[DFT (PBEsol)] LaNbO8Si2 [I-4m2, #119], germanium incorporated on the silicon sublattice (Ge_Si) (site 1 of 2), substitution level 1/8: unit-cell parameter a = 6.898 Å, cell parameter along the c axis = 6.010 Å, ΔV_atom/V_atom = 1.034 %
[r2SCAN+rVV10] ruthenium tribromide [P63/mcm, #193], neutral ruthenium interstitial (Ru_i), 24-atom simulation cell, +1.2% equibiaxial strain parallel to (0001) (remark: doubtful): density of states within about 0.4 eV of the Fermi energy = 0.320 states/eV per atom
[PET-OMat-S (machine-learned potential)] CSiZr2 [Pmc21, #26]: average volume per atom = 14.8 Å3/atom
[DFT (PBEsol)] GeSn [R-3m, #166], manganese incorporated on the tin sublattice (Mn_Sn), substitution level 1/14: density of states within about 0.4 eV of the Fermi energy = 0.198 states/eV per atom, spin polarization ratio near the Fermi energy = -0.22 %, net spin magnetic moment per cell = 3.162 μ_B, highest spin moment of any atom = 3.159 μ_B
[PBE+D3(BJ)] CaClF(11-20) surface [P63/mmc, #194], 9.8 Å slab (remark: doubtful: it includes the strain energy of another functional's geometry): surface energy = 0.79 J/m²
[PBE+D3(BJ)] VSn2SSe5 [Cm], sheet, 2 layers: average nearest-neighbor distance = 2.499 Å, thickness d from the bottommost to the topmost atom = 8.800 Å, mean interlayer distance = 5.736 Å
[DFT (PBE)] phenacite-type trigermanium tetranitride(0001) surface, 7.8 Å slab: valence band maximum below the vacuum level = 5.93 eV
[DFT (PBE)] NiSbZn [F-43m, #216]: density of states within about 0.2 eV of the Fermi energy = 0.377 states/eV per atom, avg. Fermi velocity vF = 8.421 10⁵ m/s
[HSE06@PBE] CdCl4Na2 [Pbam, #55]: calculated direct band gap = 5.123 eV
[DFT (PBEsol)] indium(II) selenide, two-dimensional crystal: unit-cell parameter a = 3.996 Å, average nearest-neighbor distance = 2.640 Å, thickness d from the bottommost to the topmost atom = 5.340 Å, mean nearest-neighbour (NN) distance of indium for a coordination number of 4 = 2.673 Å
[LDA (VWN)] hcp cobalt metal: density of states within about 0.2 eV of the Fermi energy = 0.867 states/eV per atom, avg. Fermi velocity vF = 3.699 10⁵ m/s, spin polarization ratio near the Fermi energy = -55.70 %, highest spin moment of any atom = 1.586 μ_B [experimental value: ordered moment = 1.72 μB (for Co, 0 K, neutron diffraction)]
[DFT (PBEsol)] LaAu [Cmcm], Y substituting for La, under -0.5% of biaxial strain in the (001) plane, 8.33% Y: density of states within about 0.4 eV of the Fermi energy = 0.821 states/eV per atom
[DFT (PBE)] Al4GeO8 [C2/m, #12]: minimum nearest-neighbour distance = 1.761 Å
[PBE+D3(BJ)] hexagonal trisodium phosphide(0001) surface, 8.8 Å slab (remark: doubtful: it includes the strain energy of another functional's geometry): surface energy = 0.51 J/m²
[DFT (PBE)] As2Ni2Sr(100) surface [I4/mmm, #139], 6.2 Å slab: average nearest-neighbor distance = 2.489 Å, geometric slab thickness excluding atomic radii = 4.470 Å, minimum nearest-neighbour distance = 2.249 Å
[AM05] Au2Ga2In [P63/mmc, #194], neutral boron interstitial (B_i), 30-site supercell: density of states within about 0.4 eV of the Fermi energy = 0.319 states/eV per atom
[DFT (PBEsol)] wurtzite tin monocarbide(11-20) surface [P63mc, #186], H-capped slab of thickness 5.3 Å: valence band maximum below the vacuum level = 5.00 eV
[revPBE+D3(BJ)] sphalerite zinc monoselenide(110) surface, 6.0 Å slab: calculated direct band gap = 2.095 eV [experimental value: bulk ZnSe (F-43m): band gap = 2.6 eV (300 K)]
[PBE+D3] calcite calcium carbonate [R-3c, #167]: me* = 1.84 m0
[DFT (PBEsol)] Si3Sn [P1, #1], boron incorporated on the silicon sublattice (B_Si) (site 9 of 9), substitution level 1/18: density of states within about 0.4 eV of the Fermi energy = 0.114 states/eV per atom
[MACE-MPA-0+D3(BJ) (machine-learned potential)] Mo2S2SeTe [P3m1, #156], phosphorus incorporated on the selenium sublattice (P_Se), substitution level 1/4: substitutional energy = 1.18 eV
[DFT (r2SCAN)] GeNi2Si(100) surface [P21, #4], 9.1 Å slab: density of states within about 0.2 eV of the Fermi energy = 0.342 states/eV per atom
[DFT (PBE)] elemental sodium(001) surface [Pm-3n, #223], 14.1 Å slab: surface energy = 0.21 J/m² [experimental value: Na (Im-3m): mean surface energy = 0.234 J/m² (estimated from the liquid's surface energy at the melting point)]
[DFT (r2SCAN)] AlAs8Ga5In2 [Cm, #8]: average volume per atom = 24.2 Å3/atom
[DFT (PBEsol)] SSn2Te(010) surface [Cm, #8], 6.4 Å slab: conduction band minimum below the vacuum level = 4.17 eV
[DFT (PBE)] dicesium tin hexaiodide(111) surface [Fm-3m, #225], 7.0 Å slab: conduction band minimum below the vacuum level = 5.06 eV
[DFT (PBEsol)] CoMnNiPd(110) surface [Pmm2, #25], 6.4 Å slab: average nearest-neighbor distance = 2.442 Å, geometric slab thickness excluding atomic radii = 4.505 Å, minimum nearest-neighbour distance = 2.369 Å
[PET-OMat-S (machine-learned potential)] Co2P [I4/mmm], neutral Co vacancy, under +1.5% of biaxial strain in the (001) plane, 24-atom cell, Co-rich: E_f = 1.38 eV
[DFT (PBEsol)] AlIn3N6Sc2 [C2/m, #12]: average volume per atom = 11.5 Å3/atom
[r2SCAN+D3(BJ)-ATM] Al3BGaIn4N12Sc3 [P3, #143]: hole effective mass (harmonic mean over directions) = 0.763 m0, mixing enthalpy with respect to P31m Sc3Ga5BAl3N12 and P31m Sc3In5BAl3N12 = -6.237 meV atom⁻¹
[DFT (PBEsol)] GeSi7Ti8 [P2/m, #10], neutral silicon vacancy (V_Si) (site 2 of 5), 32-site supercell: density of states within about 0.4 eV of the Fermi energy = 0.673 states/eV per atom
[PBE+D3] Ga2O6Zn3 [R3m, #160], nitrogen incorporated on the oxygen sublattice (N_O) (site 5 of 6), 16.7% N-doped: net spin magnetic moment per cell = 0.967 μ_B, highest spin moment of any atom = 0.777 μ_B